Calculated properties

crystal	symmetry	case	functional	volume [Å³ per atom]	observed
lead silicide PbSi53	F-43m	-	r2SCANh	20	-
hcp Eu	P63/mmc	-	r²SCAN	43	Eu (Im-3m): volume = 47.13 Å³/atom (5 K, diffraction)
Ca2 Mn3 O20 Ra7 V2	R-3m	-	r2SCAN+U	16	-
indium vanadium selenide In7VSe20	P1	no spin	r2SCAN+rVV10	28	-
Nd2RhGe3	Pmm2	-	r2SCAN+rVV10	22	-
Ag2 Hg1 Se3 Sn1 Te1	Cm	-	r2SCAN+rVV10	29	-
In8Te12Se3	C2/c	-	r2SCAN+rVV10	33	-
intermetallic ScIr2In	P4/mmm	-	r²SCAN	17	-
O12 Sb1 Y6	R-3	-	r²SCAN	14	-
intermetallic Th5Os2	C2/c	-	r2SCAN+rVV10	28	-
SrAl2O4 (strontium aluminate)	C2	-	r2SCAN+rVV10	14	SrAl2O4 (P21): volume = 13.71 Å³/atom (diffraction)
Ti2MoCu	Fm-3m	-	r²SCAN	15	-
Ge1 S4 Zn2	I-4	-	r²SCAN	21	-
Li2C2N8·2H2O	P-1	-	r2SCAN+D4	10	-
K2Zn(NH2)4 (potassium tetraamidozincate)	P21/c	-	r²SCAN	11	-
samarium bismuth sulfide SmBiS3	Pnma	-	r2SCAN+rVV10	24	-
YNb2O5N	P1	-	HSE	12	-
Sc5TeSe5	C2/m	-	r²SCAN	23	-
Sb10 Se3	R-3m	-	r2SCAN+D4	30	-
calcium bismuth oxide Ca4Bi2O9	P-3c1	-	r²SCAN	14	-
DySbTe3	R3m	-	r2SCAN+rVV10	33	-
intermetallic Mn3Ni7	C2/m	-	r²SCAN	11	-
titanium vanadium carbide Ti2VC3	Pnma	-	r²SCAN	10	-
uranium hafnium nitride UHf4N6	Cmcm	-	r²SCAN	12	-
intermetallic Mg2AgAl	Cmcm	-	r²SCAN	19	-
Hf3N	R-3c	-	r²SCAN	17	-
Ta2O3(TeO3)2	P21/c	-	HSE	15	volume = 14.55 Å³/atom (diffraction)
Sr16Mn8O29	P1	-	r2SCAN+U	14	-
K3Ag4Te4	I-43m	-	r2SCAN+rVV10	30	-
sodium silver gadolinium bromide Na2AgGdBr6	P21/c	-	r2SCAN+rVV10	28	-
Al7 Cd8 In1 Sb8 Te8	P1	-	HSEsol	31	-
intermetallic V3Mn2Ru	P4/mmm	no spin	r²SCAN	12	-